Simulation summary

CoCu intermetallic (Cmmm, no. 65) (at 20 GPa) was studied in vdW-DF-cx, where its magnetic moment equals 0.74 μB per atom.
ordered Sc$_{0.5}$Ga$_{0.5}$N (R-3m, no. 166) (biaxial ε$_∥$ = +1%, (0001) plane) was studied in HSE06, where its calculated band gap equals 2.66 eV.
Ac2ZnSn (Fm-3m) (+1% biaxial strain in the (001) plane, other dimensions held) was studied in r2SCAN (remark: doubtful: differences from other cells or methods may come from unequal k-meshes, smearings or other settings), where its lowest optical phonon at the zone centre (negative if imaginary) equals 77.21 cm⁻¹.
MgCrPBr (Pmm2) was studied in LDA, where its density of states within about 0.2 eV of the Fermi level equals 0.371 states/eV per atom, its mean Fermi velocity equals 3.069 10⁵ m/s, its spin polarisation near the Fermi level equals 99.72 % and its largest spin moment on one atom equals 3.592 μB.
ordered SnCdSe$_{1.5}$Te$_{0.5}$ (Pmmm, no. 47) was studied in PET-OMat-S (machine-learned potential), where its bulk modulus equals 48 GPa.
Within PBEsol, LiOH (R3m) (-4.5% uniaxial strain along [0001]) is found to have an energy relative to the unstrained cell of 5.532 meV/atom and a uniaxial stress, positive in tension of -4.713 GPa.
Within PBE+U, the vanadium iron lead oxide V$_3$Fe$_2$PbO$_8$ (Ama2, no. 40) is found to have a formation energy of -1.92 eV per atom.
Ni$_3$Al$_4$ intermetallic (Cm, no. 8) was studied in PBEsol, where its formation energy equals -0.45 eV per atom.
ordered Mg$_{0.25}$Zn$_{0.75}$S$_{0.5}$Se$_{0.5}$ (Pm, no. 6) (+1.2% shear, axes [001] and [100]) was studied in RPBE, where its energy relative to the unstrained cell equals 0.204 meV/atom and its shear stress equals 0.222 GPa.
Within PET-MAD-S 1.6+D3(BJ) (machine-learned potential), ScInN2 (R-3m) (+1.2% uniaxial strain along [1-100]) is found to have a volume of 11.8 Å³ per atom.
An isolated sheet of BiSb$_3$Te$_6$ was studied in PW91, where its calculated smallest direct gap equals 0.955 eV.
monoclinic LiBO$_2$ (-1.5% biaxial strain parallel to (001), zero out-of-plane strain) was studied in r2SCAN, where its hole mass (harmonic mean over directions) equals 2.114 m_e.
Within GLLB-SC, an isolated sheet of hafnium zirconium sulfide Hf$_2$ZrS$_6$ (isotropic in-plane strain of +1.5%) (remark: doubtful) is found to have an electron effective mass of 0.52 electron masses.
Within PBEsol, Hf2Ru3N5 (I4/mmm) is found to have a formation energy of -0.49 eV per atom.
Within MACE-MPA-0 (machine-learned potential), Cd2SeSO8 (Amm2, No. 38) is found to have a lowest optical phonon at the zone centre (negative if imaginary) of 52.68 cm⁻¹.
Within HSE06@PBE, Pb2SSe (R-3m) (+1.5% biaxial strain in the (0001) plane, other dimensions held) is found to have a calculated smallest direct gap of 0.706 eV. In the lab, unstrained PbS0.5Se0.5 (alloy, Fm-3m) shows a band gap of 0.33 eV (300 K).
Within PBE, In5GaP2Sb4 (Cm) (+1% biaxial strain in the (001) plane) is found to have an energy relative to the unstrained cell of 1.695 meV/atom and a mean in-plane stress, positive in tension of 0.858 GPa.
HgZnSeTe (R3m) was studied in LDA, where its lowest optical phonon at the zone centre (negative if imaginary) equals 30.77 cm⁻¹.
the potassium bismuth telluride KBiTe$_2$ (R-3m, no. 166) was studied in PW91, where its elastic constant C11 equals 51.56 GPa.
Within PW91, the zirconium telluride ZrTe$_2$ (P-3m1, no. 164) (biaxial ε$_∥$ = +3%, (0001) plane) is found to have a density of states within about 0.2 eV of the Fermi level of 0.293 states/eV per atom and a mean Fermi velocity of 4.432 10⁵ m/s.
Within rVV10, CoAl (P-3m1) is found to have a magnetic moment of 0.70 μB per atom.
Within HSE06, the europium silicide EuSi$_2$ (P4$_1$32, no. 213) is found to have a largest spin moment on one atom of 6.703 μB.
Within LDA, Ti$_2$Nb$_2$CN$_3$ (I4/mmm, no. 139) (+1.2% shear, axes [110] and [001]) is found to have a mean distance to the nearest neighbour of 2.132 Å, a shortest distance from Nb to its first shell of neighbours of 2.144 Å and a longest distance from Nb to its first shell of neighbours of 2.152 Å.
the strontium lead hafnium oxide SrPbHf$_2$O$_6$ (Amm2, no. 38) was studied in PW91, where its electron effective mass equals 0.77 electron masses.
ordered AlSb$_{0.25}$As$_{0.75}$ (P-43m, no. 215) (uniaxial [001] strain of +3%) was studied in GFN1-xTB (tight binding), where its energy relative to the unstrained cell equals 2.958 meV/atom and its uniaxial stress, positive in tension equals 1.496 GPa.
ordered Ga$_{0.5}$Al$_{0.5}$P (Pmn2$_1$, no. 31) (biaxial ε$_∥$ = -3%, (001) plane) was studied in PBEsol (remark: without LO-TO splitting), where its highest zone-center phonon equals 465 cm⁻¹.
klockmannite CuSe (at 6 GPa) was studied in SCAN, where its density of states within about 0.4 eV of the Fermi level equals 0.293 states/eV per atom.
ordered Cd$_{0.5}$Hg$_{0.5}$S (P-4m2, no. 115) (in the CdHgSe$_2$ lattice) was studied in PBEsol, where its bulk modulus equals 30 GPa.
Bi$_2$Sb$_4$Se$_2$Te$_7$ (Cm, no. 8) (+3% biaxial strain parallel to (100), zero out-of-plane strain) was studied in PBE+D3(BJ), where its calculated band gap equals 0.26 eV.
ordered Bi$_2$Te$_{1.5}$S$_{0.5}$Se (Pm, no. 6) was studied in GFN1-xTB (tight binding), where its volume equals 27.3 Å³ per atom.
Within PBE, ordered InP$_{0.5}$Sb$_{0.5}$ (R3m, no. 160) (in the In$_2$PAs lattice) (remark: doubtful: differences from other cells or methods may come from unequal k-meshes, smearings or other settings) is found to have a lowest optical phonon at the zone centre (negative if imaginary) of 25.86 cm⁻¹.
Within GFN1-xTB (tight binding), ordered W$_{0.25}$Mo$_{0.75}$S$_{1.5}$Se$_{0.5}$ (Cm, no. 8) (at 3 GPa) (remark: doubtful: it relaxed to a cell whose proportions differ from the given one's by over 8%) is found to have a hole mass (harmonic mean over directions) of 0.774 m_e.